First-principles data

r2SCAN run on tetragonal Au9 Fe1 Zn2 [P4/mmm, tetragonal] finished: density of states within about 0.4 eV of the Fermi level = 0.429 states/eV per atom, spin polarisation near the Fermi level = -24.61 %, largest spin moment on one atom = 3.231 μB
PBEsol run on tetragonal Al8 Cu4 Np1 [I4/mmm, tetragonal], +4.5% (001) biaxial strain (remark: doubtful) finished: density of states within about 0.4 eV of the Fermi level = 0.699 states/eV per atom, spin polarisation near the Fermi level = 52.67 %
MS-B86bl run on orthorhombic Sb1 Sc4 Te3 [Cmmm, orthorhombic] finished: density of states within about 0.4 eV of the Fermi level = 0.604 states/eV per atom
LDA run on monoclinic ordered NiTe₀.₅Se₁.₅ [C2/m, monoclinic] finished: density of states within about 0.4 eV of the Fermi level = 0.515 states/eV per atom
HISS run on tetragonal Ge3 Mo5 [I4/mcm, tetragonal], -0.75% [001] uniaxial strain finished: density of states within about 0.4 eV of the Fermi level = 0.464 states/eV per atom
PBEsol run on tetragonal Ag8 V1 [I4/mmm, tetragonal], FM finished: density of states within about 0.4 eV of the Fermi level = 0.620 states/eV per atom, spin polarisation near the Fermi level = 45.16 %, largest spin moment on one atom = 2.517 μB
LDA run on Zr3WSe8 [R-3m] finished: density of states within about 0.4 eV of the Fermi level = 0.460 states/eV per atom
r2SCAN run on hexagonal Co6 Ge6 Hf1 [P6/mmm, hexagonal], -1.6% (10-10) biaxial strain finished: density of states within about 0.4 eV of the Fermi level = 0.550 states/eV per atom, energy relative to the unstrained cell = 9.224 meV/atom, mean in-plane stress, positive in tension = -7.431 GPa
SOGGA run on trigonal ordered SnS₀.₅Te₁.₅ [P-3m1, trigonal] finished: density of states within about 0.4 eV of the Fermi level = 0.513 states/eV per atom
MS-PBEl run on Ga2SbAs [Cm] finished: density of states within about 0.4 eV of the Fermi level = 0.042 states/eV per atom
optPBE-vdW run on tetragonal Ca1 Mn1 O2 [P4/mmm, tetragonal], parallel spin alignment finished: density of states within about 0.4 eV of the Fermi level = 0.265 states/eV per atom, spin polarisation near the Fermi level = -35.73 %, largest spin moment on one atom = 3.184 μB
r2SCAN-L run on trigonal Al2 In1 N1 Sb2 [P3m1, trigonal], in the unit cell of InAl₂NAs₂ finished: density of states within about 0.4 eV of the Fermi level = 0.328 states/eV per atom
HSE06 run on orthorhombic Al1 C2 Hf7 N2 [Pmm2, orthorhombic], -1.5% (001) biaxial strain finished: density of states within about 0.4 eV of the Fermi level = 0.323 states/eV per atom
PBEsol run on NiCo3Si8 [Cmmm] finished: density of states within about 0.4 eV of the Fermi level = 0.284 states/eV per atom
PBEsol run on triclinic Ir1 Ni2 Pt1 Sc2 [P-1, triclinic] finished: density of states within about 0.4 eV of the Fermi level = 0.878 states/eV per atom, energy relative to the C2/m order = 0.156 meV/atom
r2SCAN+D3(BJ) run on TaW3S5Te3 [P3m1], -2.25% biaxial strain in the (0001) plane, other dimensions held finished: density of states within about 0.4 eV of the Fermi level = 0.223 states/eV per atom, energy relative to the unstrained cell = 16.82 meV/atom, mean in-plane stress, positive in tension = -5.960 GPa
WC run on monoclinic Au4 V1 [C2/m, monoclinic] finished: density of states within about 0.4 eV of the Fermi level = 0.756 states/eV per atom, largest spin moment on one atom = 1.963 μB [lab value: Au4 V1 (I4/m): ordered moment = 1 μB (for V, pulsed-field magnetization)]
rVV10 run on trigonal Hf4 S8 Te2 V1 [P3m1, trigonal] finished: density of states within about 0.4 eV of the Fermi level = 0.324 states/eV per atom, spin polarisation near the Fermi level = 40.33 %, shear modulus (Hill average) = 21.24 GPa, Young's modulus (Hill average) = 53.26 GPa, elastic constant C11 = 109.7 GPa, elastic constant C12 = 27.15 GPa
PBEsol run on orthorhombic Fe1 Pt5 [Cmmm, orthorhombic], AFM stacking of FM (110) layers finished: density of states within about 0.4 eV of the Fermi level = 1.045 states/eV per atom, largest spin moment on one atom = 3.196 μB, energy relative to the ferromagnetic start = -4.10 meV per Fe atom
r2SCAN-L run on monoclinic Ga1 Ni2 S3 [Cm, monoclinic], Cm-type ordering finished: density of states within about 0.4 eV of the Fermi level = 0.525 states/eV per atom
PBEsol run on hexagonal Al1 In3 Mn6 Sn2 Zr1 [P-6m2, hexagonal], nonmagnetic calculation finished: density of states within about 0.4 eV of the Fermi level = 1.520 states/eV per atom, energy relative to the ferromagnetic start = 231.9 meV per Mn atom
PBEsol run on rhombohedral Ba3 Fe1 O8 Ru1 [R3m, rhombohedral] finished: density of states within about 0.4 eV of the Fermi level = 0.509 states/eV per atom, spin polarisation near the Fermi level = 19.76 %, largest spin moment on one atom = 2.509 μB
WC run on monoclinic Cu1 S4 W1 [P2/c, monoclinic] (remark: doubtful: it relaxed to a cell whose proportions differ from the given one's by over 8%) finished: density of states within about 0.4 eV of the Fermi level = 0.501 states/eV per atom
optB86b-vdW run on orthorhombic Fe1 O1 Pd1 Te1 [Pmmn, orthorhombic], spiral order, spins rotating in 90° steps finished: density of states within about 0.4 eV of the Fermi level = 0.890 states/eV per atom, largest spin moment on one atom = 2.913 μB, energy relative to the parallel start = 130.5 meV per Fe atom